compound & symmetry & case & functional & remark & result & observed \\
\hline
Mn₂GaSi & P4/mmm & - & DFT (PBEsol) & - & density of states within about 0.2 eV of the Fermi energy 0.661 states/eV per atom; average band velocity magnitude at EF 3.682 10⁵ m/s; degree of spin polarisation around EF -47.85 %; Voigt–Reuss–Hill shear modulus 66.35 GPa; polycrystalline Young's modulus (Hill) 176.4 GPa; elastic stiffness c11 314.8 GPa & - \\
ordered Hf₀.₅Zr₀.₅B₂ & P6/mmm & - & r2SCAN meta-GGA & - & density of states within about 0.2 eV of the Fermi energy 0.104 states/eV per atom; isotropically averaged Drude plasma energy 4.608 eV; ħω_p,ab 4.743 eV; free-carrier plasma energy in the c direction 4.326 eV; direction-averaged ρλ 22.65 10⁻¹⁶ Ω m²; in-plane ρλ product 21.31 10⁻¹⁶ Ω m² & - \\
InGa2P3 & Cmc21 & -1.2% biaxial strain in the (100) plane & DFT (PBEsol) & - & V/N 21.4 Å³ per atom & - \\
BaCdCu₂P₂ & P3̄m1 & using the BaMgCu₂P₂ cell parameters & HSE06 hybrid DFT & without LO-TO splitting & top zone-centre optical mode 255 cm-1 & - \\
Ag₂CdGeS₂TeSe & P1 & - & HSE06 hybrid DFT & - & calculated electronic band gap 1.07 eV & - \\
ZrAl2Ge & I4/mmm & - & HSE06 hybrid DFT & doubtful: it includes the strain energy of another functional's geometry & formation enthalpy -0.51 eV per atom & - \\
Cd₂ScBiO₆ & R3 & - & r2SCAN meta-GGA & - & hole eff. mass (directional harmonic avg.) 2.643 m0 & - \\
Pt₅Au & P4/mmm & - & DFT (PBEsol) & - & phonon-limited basal-plane resistivity at 300 K 11.32 uOhm cm; phonon contribution to the c-axis resistivity at 300 K 14.99 uOhm cm; electron-phonon coupling constant λ 0.458; electron mean free path (EMFP) at 300 K 6.609 nm & - \\
NbFeCoSi & F4̄3m & - & PET-OMat-S (machine-learned potential) & - & frequency of the lowest Γ-point optical mode (negative values denote imaginary frequencies) 207.9 cm-1 & - \\
β-Ga₂O₃ & C2/m & under uniaxial strain of -0.8% in the [100] direction & PET-MAD-S 1.6 (machine-learned potential) & - & average κL at 300 K 16.31 W/(m K); isotropic average of the lattice thermal conductivity tensor at 300 K in the absence of isotopic disorder 16.48 W/(m K) & unstrained Ga2O3 (β, C2/m): thermal conductivity = 21 W/(m K) \\
Al₄CO₄ & Cmc2₁ & +2% [010] uniaxial strain, lateral dimensions fixed & DFT (PBEsol) & without LO-TO splitting & top zone-centre optical mode 874 cm-1 & - \\
PtAuAl₄ & P4/mmm & - & DFT-LDA & - & calculated electronic band gap 0.00 eV & - \\
In2GeS & R-3m & on the lattice of In2SiS & HSE06 hybrid DFT & without LO-TO splitting & top zone-centre optical mode 184 cm-1 & - \\
TiSi₂C₃ & P3m1 & under uniaxial strain of -3% in the [0001] direction & GW (G0W0@r²SCAN) & - & calculated electronic band gap 1.86 eV & - \\
ZnSe & R3m & - & DFT-LDA & - & V/N 21.7 Å³ per atom & ZnSe (F-43m): volume = 22.55 Å³/atom (diffraction) \\
CoB & Cmcm & +1.12% [010]/[100] shear strain & MACE-MPA-0 (machine-learned potential) & - & energy difference ΔE with respect to the unstrained lattice 0.488 meV atom⁻¹; shearing stress 1.784 GPa & - \\